Calculated properties

r2SCAN-L run on trirutile MgTa2O6 finished: calculated maximum gap around the Fermi energy = 3.107 eV, calculated energy separation between the highest filled and lowest empty states = 3.107 eV; vs observed: band gap = 4.28 eV (absorption edge in optical transmission)
PBEsol+DMFT run on Heusler MnRh2Al finished: largest paramagnetic-state d-shell local moment at long times = 3.840 μB, max. d-shell μ_inst = 3.966 μB
r2SCAN-L run on Ti6Ta2Mo (P-3), (11-20) surface, 15.7 Å film finished: calculated VBM–CBM gap = 0.0 eV
HSE06 hybrid DFT run on CsBr (P6_3/mmc) finished: heat of formation = -2.0 eV per atom; vs observed: CsBr (Pm-3m): formation enthalpy = -400 kJ/mol (298 K)
HSE06 hybrid DFT run on RbAuBr4 (P2_1/c), (001) surface, 17.5-Å-thick slab finished: conduction band minimum below the vacuum level = 5.0 eV
HLE17 run on Sn3WSe8 (P-3m1) finished: DOS within ~0.4 eV of E_F = 0.482 states/eV per atom
SG4 run on Ni5Pd3Au6Al2 (C2) (remark: doubtful: it includes the strain energy of another functional's geometry) finished: energy of mixing ΔE_mix (reference states: Pd4Au3Al and Ni4Au3Al, both in space group I4/mmm) = 20.12 meV/atom
DFT-LDA run on K2AgAuS2 (Amm2) (remark: doubtful) finished: V/N = 23 Å^3/atom
DFT (PBEsol) run on SrB2C2 (P4/mbm), (100) surface, 10.8 Å film finished: conduction band minimum below the vacuum level = 4.1 eV
r2SCAN+D3(BJ) run on NbMoSSe3 (Pmm2), neutral vacancy on the Nb sublattice (next to 6 Se), pure-element reservoirs, 24-atom supercell (remark: doubtful: the cell, or its vacuum, may be too small for this result) finished: E_form = 5.2 eV
optB88-vdW run on TiW2Mn (F-43m), Cr replacing Mn, 1-in-8 replacement (remark: doubtful: it includes the strain energy of another functional's geometry) finished: substitutional energy = 0.3 eV
optPBE-vdW run on Pd8Al, thin (001)-oriented layer, ~8 Å thick, outermost Al replaced by Si finished: DOS within ~0.2 eV of E_F = 1.202 states/eV per atom